Ge6SiO8 (F-43m) by MACE-MPA-0 (machine-learned potential) -> lowest ω_opt(Γ) (< 0 if imaginary) -86.11 cm⁻¹
CsZnSb (P63/mmc) by mBJ -> computed bandgap energy 1.2 eV
Li2LuYSe4 (P2/m) by DFT-PBEsol -> cell volume per atom 22 Å³/atom
MgFeGa (I4mm) by DFT (LDA) (remark: not the ground state) -> formation energy 0.0 eV atom⁻¹
CuHg2AlSeS3 (Cm) by DFT-PBEsol -> polycrystalline transverse sound velocity 1.866 km/s, ΘD (elastic) 222.4 K
CdZn4Se2Te3 (R3m), -2% uniaxial strain along [1-100] by DFT-PBEsol -> E_strained − E_unstrained 2.025 meV/atom, uniaxial stress (+ tensile, − compressive) -1.205 GPa
Nb2Fe3Co (R-3m) by MACE-MPA-0 (machine-learned potential) -> formation energy -0.1 eV atom⁻¹
YTaGe (P4/nmm) by DFT (LDA) (remark: doubtful: the average over energy may be far from the value at the Fermi level itself, and can even change the other way) -> electronic density of states near the Fermi level (within about 0.2 eV) 1.000 states/eV per atom
gallium(II) oxide (Imm2), uniaxial [010] strain of +1%, laterally clamped by DFT-PBEsol -> static k value 8
diiron silicide (P-3m1) by PBEsol+SOC -> magnetic moment 0.7 μ_B/atom
Ba3STe2 (I4/mmm) by DFT-PBEsol (remark: doubtful) -> me* 0.37 m₀
stannite-type Cu2ZnSiTe4 by DFT-r2SCAN -> unit cell dimension a 5.978 angstrom, length of lattice vector c 11.90 angstrom, volumetric mass density 5.708 g/cc, ⟨dNN⟩ 2.570 angstrom [lab value: a = 5.98, c = 11.78 Å (tetragonal), density = 5.77 g/cm³ (stannite, 300 K, X-ray)]
Cu3PTe4 (P-43m) by AM05+SOC -> electronic density of states near the Fermi level (within about 0.2 eV) 0.399 states/eV per atom
Ba4SrTe5 (I4/mmm) by vdW-DF2 -> hole effective mass mh* harmonically averaged over directions 0.416 m₀
Mg4ZrSnO8 (P2/m) by SOGGA -> ⟨ε∞⟩ 3.727, long-wavelength refractive index n∞ averaged over polarisation directions 1.931
Pd5Sn (R32), in the unit cell of Au5Sn by mBEEF -> electronic density of states near the Fermi level (within about 0.2 eV) 0.771 states/eV per atom
VRh (Pm-3m) by PBEsol+SOC -> magnetic moment 0.8 μ_B/atom
Hf2NbZn (P4/mmm) by PET-OMAD-S (machine-learned potential) -> formation energy -0.1 eV atom⁻¹
Ag4Cl3Br (I-42m) by GFN1-xTB (tight binding) (remark: without LO-TO splitting) -> ω_max(Γ) 214 cm⁻¹
GaN (Cmc21) by PET-OMAD-S (machine-learned potential) -> incompressibility 182 GPa [lab value: GaN (wurtzite, P63mc): bulk modulus = 203 GPa]
PdB (P-3m1) by DFT-r2SCAN -> cell volume per atom 11 Å³/atom
strontium monoaluminate (Fd-3m) by DFT-PBEsol -> computed bandgap energy 3.2 eV [lab value: SrAl2O4 (P21): optical gap = 6.5 eV (onset of fundamental absorption in VUV spectra)]
Li2Ba2ZrS5 (C2/m), +0.5% biaxial strain in the (001) plane by DFT-HSE06 -> computed Eg (direct) 2.217 eV
ceria (cerium(IV) oxide) (Fm-3m), uniaxial strain ε = +1.5% along [001] by WC -> computed bandgap energy 1.9 eV [lab value: unstrained CeO2 (fluorite, Fm-3m): band gap = 3.25 eV (powder, diffuse reflectance)]